| compound | space group | case | experiment | functional | remark | c-axis phonon thermal conductivity κph at T = 300 K [W/mK] |
|---|---|---|---|---|---|---|
| Y₂O₂Te (yttrium oxytelluride) | I4/mmm, no. 139 | external pressure of 5 GPa | - | DFT (r2SCAN) | doubtful | 4.932 |
| Zn₂CdS₃ | P6₃mc, no. 186 | - | - | DFT-PBEsol | doubtful | 8.632 |
| Cd₅SSe₄ | R3m, no. 160 | - | - | DFT-PBEsol | doubtful | 6.914 |
| MgAg2GeS4 | P-42m | - | - | DFT (r2SCAN) | doubtful | 0.866 |
| Hg₂MgSe₃ | P6₃mc, no. 186 | - | - | DFT-PBEsol | doubtful | 0.756 |
| Co₂LiNaO₄ | R3̄m, no. 166 | 1/1 superlattice | - | DFT-PBEsol | doubtful: two programs disagree under PBEsol | 5.427 |
| MgPbSSe | R3m, no. 160 | - | - | DFT (r2SCAN) | doubtful | 1.426 |
| Al₂Ga₄BP₇ | R3m, no. 160 | - | - | DFT-PBEsol | doubtful | 14.65 |
| WSeS (tungsten sulfide selenide) | P6̄m2, no. 187 | 2/2 superlattice | - | rVV10 | doubtful: two programs disagree under rVV10 | 1.979 |
| Al₄InP₄Sb | R3m, no. 160 | - | - | DFT-PBEsol | doubtful: the differences between the cells may be largely numerical noise or rounding | 14.17 |
| ZnAu₂GeTe₄ | I4̄, no. 82 | - | - | DFT (r2SCAN) | doubtful | 0.338 |
| CdCsAs | P4/nmm, no. 129 | - | - | DFT (r2SCAN) | doubtful: two programs disagree under PBEsol | 0.623 |
| AlBN2 | P-4m2 | - | - | DFT-PBEsol | doubtful | 96.11 |
| Hg₄Mg₃S₅Se₂ | R3m, no. 160 | - | - | DFT (r2SCAN) | doubtful | 0.659 |
| SiC (carborundum) | P6̄m2, no. 187 | - | SiC (4H, P63mc): thermal conductivity = 345 W/(m K) (single crystal, along c, 300 K, semi-insulating) | r²SCAN+rVV10 | doubtful: two programs disagree under rev-vdW-DF2 | 5.393 |
| HgCdS₂ | P4̄m2, no. 115 | - | - | DFT-PBEsol | - | 1.742 |
| CdMgSTe | R3m, no. 160 | - | - | DFT-PBEsol | doubtful | 4.296 |
| Pb₃Si₅Ge₈ | R3m, no. 160 | - | - | DFT (r2SCAN) | doubtful; metallic, and in good metals electrons carry most of the heat; the lattice part leaves out scattering by electrons, so may be too high | 5.304 |
| Ga₃InO₆ | R3̄, no. 148 | - | - | DFT (r2SCAN) | doubtful | 4.787 |
| TlYSTe | R3m, no. 160 | - | - | DFT (r2SCAN) | doubtful: two programs disagree under PBEsol | 0.770 |
| 3R-tungsten(IV) sulfide | R3m, no. 160 | - | WS2 (P63/mmc): thermal conductivity = 2.9 W/(m K) (along c, 295 K, frequency-domain thermoreflectance) | rev-vdW-DF2 | doubtful: two programs disagree under rev-vdW-DF2 | 3.183 |
| Mg₃N₂ (trimagnesium dinitride) | P6₃/mmc, no. 194 | +1% equibiaxial strain in (0001) | - | DFT (r2SCAN) | doubtful | 14.31 |
| BaMoO₄ (barium molybdate(VI)) | I4₁/amd, no. 141 | - | - | DFT-PBEsol | doubtful | 4.035 |
| GaInSb₂ | P3m1, no. 156 | - | Ga0.5In0.5Sb (alloy, F-43m): thermal conductivity = 0.053 W/(cm K) (polycrystal, 300 K) | DFT-PBEsol | doubtful | 6.999 |